First-principles data

compound & space group & system & measured & functional & remark & average volume per atom [Å³ per atom] \\
\hline
Ba4Cu2AsP & P2/m & - & - & PET-MAD-S 1.6 (machine-learned potential) & - & 36.3 \\
MgCdSSe & P3m1 & at 1 gigapascals & - & DFT (LDA) & - & 24.1 \\
brannerite-type CuV$_{2}$O$_{6}$ & C2/m & - & - & DFT-r2SCAN & doubtful: the cells may differ in a second way, such as a distortion that only some of them made, so their differences needn't come from the stated change & 11.0 \\
beta1-Cu$_{3}$Al & Fm$\bar{3}$m & (111) biaxial strain, ε = +1% & - & DFT-HSE06 & - & 12.7 \\
RbKHgSe & I$\bar{4}$m2 & - & - & BEEF-vdW & - & 36.6 \\
MnGa$_{2}$S$_{4}$ & I$\bar{4}$ & (001) biaxial strain, ε = -3% & unstrained MnGa2S4 (C2/c): volume = 20.77 Å³/atom (diffraction) & DFT-HSE06 & - & 21.7 \\
BaLaF$_{5}$ & C2/c & - & - & PET-MAD-S 1.6 (machine-learned potential) & - & 16.5 \\
rocksalt HfN & - & - & volume = 11.53 Å³/atom (diffraction) & vdW-DF-cx & - & 11.5 \\
HfTiCu & I4mm & - & - & PET-MAD-S 1.6 (machine-learned potential) & - & 16.9 \\
Ga$_{3}$AlAsSb$_{3}$ & Pmm2 & - & - & DFT-r2SCAN & - & 27.3 \\
ordered Hf$_{0.5}$Ti$_{0.5}$Zn & P4mm & - & - & r2SCAN+SOC & - & 16.7 \\
BaO$_{3}$ & Aea2 & - & - & optB88-vdW & - & 16.7 \\
Ga$_{4}$AlN$_{2}$As$_{3}$ & R3m & - & - & DFT-r2SCAN & - & 17.7 \\
Co$_{4}$Al$_{3}$Ge & P4/mmm & - & - & DFT-PBEsol & - & 11.4 \\
Mo$_{4}$N$_{3}$ & I4/mmm & - & - & GAM & - & 11.1 \\
ZrW2S5Se & Cm & +1.5% biaxial strain in the (001) plane & - & r2SCAN+rVV10 & - & 20.7 \\